Simulation summary

Q: What does PBEsol give for a two-dimensional crystal of MnP₂GeSe₆?
A: The largest spin moment on one atom is 4.044 μB.

Q: What does Tersoff (force field) give for Ge (Cmcm)?
A: The elastic Debye temperature is 293.3 K.
Measurements on Ge (Fd-3m) find a Debye temperature of 374 K (compiled low-temperature limit).

Task: estimate the PBEsol result for Sc₂Nb₂AuCu (Cm) (remark: doubtful: the average over energy may be far from the value at the Fermi level itself, and can even change the other way).
Answer: density of states within about 0.2 eV of the Fermi level 0.639 states/eV per atom

Q: What does AM05 give for BaGeO₃ (Amm2)?
A: The transverse speed of sound in a polycrystal is 2.351 km/s and the elastic Debye temperature is 322.3 K.

Q: What does HSE06@PBE give for InAsO4 (P3121) (+2.4% biaxial strain in the (0001) plane)?
A: The computed smallest direct gap is 4.285 eV.

Q: What does GW (G0W0@PBEsol) give for GaAlO₃ (Cm)?
A: The computed band gap is 5.11 eV.
When GaAlO3 (alloy, R-3c) is measured, the band gap is 6.45 eV (film, XPS energy-loss onset).

Task: estimate the PBEsol result for PbZrO₂Se (P4/mmm) (under 12 GPa pressure).
Answer: lattice constant a 4.050 Å, lattice constant c 5.162 Å, density 8.030 g/cm³, mean distance to the nearest neighbour 2.304 Å, shortest distance from Pb to its first shell of neighbours 2.864 Å and longest distance from Pb to its first shell of neighbours 2.864 Å

Task: estimate the r2SCAN result for Mo₂P₃F₃ (Cmmm) (under 3 GPa pressure).
Answer: computed band gap 0.00 eV

Task: estimate the r2SCAN result for Al₂AsSb (R3m) (biaxially strained by +1.5% in the (0001) plane).
Answer: computed band gap 0.79 eV

Q: What does PBE give for K₄Cd₂CS₂ (P4/mmm) (under 1 GPa pressure)?
A: The change in volume is -4.774 %.

Task: estimate the PBEsol result for MnZnS₂ (Cm) (biaxially strained by +1.5% in the (001) plane).
Answer: lattice constant a 6.579 Å, lattice constant b 3.869 Å, lattice constant c 6.251 Å, density 3.850 g/cm³, mean distance to the nearest neighbour 2.324 Å and shortest distance from Mn to its first shell of neighbours 2.312 Å

Task: estimate the PBEsol result for LuInGaAlO₆ (Cm) ([010] axis strained by +2.4%, remaining dimensions unchanged).
Answer: electron effective mass 0.27 electron masses